DFT results

| Formula | Symmetry | Case | Method | Remark | Result | experiment |
|---|---|---|---|---|---|---|
| CdSiSb2 | P4/mmm | - | PBEsol | without LO-TO splitting | top optical phonon 138 cm⁻¹ | - |
| Eu2CuHg8 | P4/mmm | - | PBE+U | - | net moment 1.32 μB per atom | - |
| Cs2NaAlF6 | Fm-3m | on the lattice of Cs2NaFeF6 | AM05 | doubtful | hole mass (harmonic mean over directions) 3.800 m_e | - |
| argutite (GeO2) | - | +1.5% uniaxial strain along [110] | PET-OMat-S (machine-learned potential) | - | volume 9.9 Å³ per atom | unstrained GeO2 (P42/mnm): volume = 9.26 Å³/atom (diffraction) |
| wurtzite AlN | P63mc | - | MACE-MPA-0 (machine-learned potential) | - | volume 10.7 Å³ per atom | volume = 10.43 Å³/atom (diffraction) |
| tetragonal Ba2ZrRuO6 | P4/mmm, #123 | - | PBEsol | - | density 6.811 g/cm³; mean distance to the nearest neighbour 2.189 Å; lattice constant a 4.095 Å; lattice constant c 8.184 Å; mean distance from the Ru site to its 4 nearest neighbours 2.018 Å | - |
| TaCSi | P3212 | - | PBEsol | - | density of states within about 0.2 eV of the Fermi level 0.321 states/eV per atom | - |
| monoclinic Ni3In2Bi2 | C2/m, #12 | +2.4% biaxial strain in the (010) plane | PBEsol | - | longest distance from Ni to its first shell of neighbours 2.960 Å; strain normal to the (010) plane -2.410 % | - |
| rhombohedral Ba3CoMnO6 | R-3c, #167 | - | PBE+U | - | largest spin moment on one atom 4.190 μB | - |
| RhAg4 | I4/m | - | LDA | - | density of states within about 0.4 eV of the Fermi level 0.556 states/eV per atom | - |
| Heusler Ru2FeSn | - | - | r2SCAN | - | net moment 1.08 μB per atom | saturation moment per atom = 0.825 μB (Heusler, 77 K, in a field of 7 kOe) |
| tetragonal Al3As2Sb | I-4m2, #119 | - | MACE-MPA-0 (machine-learned potential) | without LO-TO splitting | top optical phonon 326 cm⁻¹ | - |
| tetragonal MnFe2Ni3 | P4/mmm, #123 | -1.6% biaxial strain in the (001) plane | LDA | - | volume 10.0 Å³ per atom | - |
| monoclinic AuIn2 | C2/m, #12 | - | PBEsol | - | density 10.71 g/cm³; mean distance to the nearest neighbour 2.953 Å; lattice constant a 12.59 Å; lattice constant b 3.303 Å; lattice constant c 3.267 Å; β of the conventional cell 103.2 ° | AuIn2 (Fm-3m): density = 10.3 g/cm³ |
| tetragonal ReMoO6 | P4mm, #99 | +2% uniaxial strain along [100] | PET-OMat-S (machine-learned potential) | - | volume 13.9 Å³ per atom | - |
| tetragonal PtGeSeTe | P4/mmm, #123 | - | LDA | - | density of states within about 0.2 eV of the Fermi level 0.379 states/eV per atom; mean Fermi velocity 9.927 10⁵ m/s | - |